{"compound": "Sr8Fe3N8 (strontium iron nitride)", "space_group": "C2/m", "method": "r²SCAN", "cell volume per atom [Å³/atom]": 19, "measured": "volume = 18.96 Å³/atom (295 K, diffraction)"}
{"compound": "V2Au4C (vanadium gold carbide)", "space_group": "P-3m1", "system": "ISPIN = 1", "method": "r²SCAN", "crystal density [g cm⁻³]": 14.59, "cohesive energy [eV per atom]": 4.65, "total density of states (TDOS) at EF [per eV per atom]": 0.445}
{"compound": "Cd2SeS", "space_group": "P3m1", "method": "r2SCAN+rVV10", "incompressibility [GPa]": 58}
{"compound": "KCuTe (potassium copper telluride)", "space_group": "P2_1/m", "system": "ISPIN = 1", "method": "r2SCAN+rVV10", "crystal density [g cm⁻³]": 4.81, "cohesive energy [eV per atom]": 3.13}
{"compound": "Ir4AgB3 (iridium silver boride)", "space_group": "Pmmm", "method": "r²SCAN", "crystal density [g cm⁻³]": 15.79, "cohesive energy [eV per atom]": 6.44, "total density of states (TDOS) at EF [per eV per atom]": 0.327}
{"compound": "intermetallic Cu19Sn16", "space_group": "P1", "method": "RPBE", "remark": "+1.09 eV and +1.72 eV on other faces", "RPBE adsorption energy of O relative to that of CO [eV]": 1.19}
{"compound": "V2Mn4Al3", "space_group": "I4/mmm", "method": "r²SCAN", "cell volume per atom [Å³/atom]": 14}
{"compound": "ScIr2Ga7", "space_group": "I4/mmm", "method": "r2SCAN+rVV10", "calculated band gap [eV]": 0.0}
{"compound": "intermetallic SrMg9Cu3", "space_group": "C2/m", "method": "r²SCAN", "modulus of rigidity [GPa]": 23, "Young's modulus (Y) [GPa]": 59}
{"compound": "CaScAs", "space_group": "I4/mmm", "method": "PBEsol", "incompressibility [GPa]": 59}
{"compound": "magnesium antimonate (MgSb2O6)", "space_group": "P-31m", "system": "(0001) surface", "method": "r2SCAN+rVV10", "E_vac − E_VBM [eV]": 7.4}
{"compound": "Lu7Y8VO16(O2)8", "space_group": "Cm", "method": "r²SCAN", "cell volume per atom [Å³/atom]": 12}
{"compound": "Cs2NaGaF6 (cesium sodium gallium fluoride)", "space_group": "R-3m", "method": "r2SCAN+rVV10", "incompressibility [GPa]": 44}
{"compound": "Rb2Ge2O5", "space_group": "C2/c", "method": "HSE06", "ΔHf [eV per atom]": -1.8}
{"compound": "Dy2Re2Si2B", "space_group": "C2/m", "method": "r²SCAN", "cell volume per atom [Å³/atom]": 17}
{"compound": "trivanadium tetrasulfide (V3S4)", "space_group": "C2/m", "method": "r²SCAN", "calculated band gap [eV]": 0.0}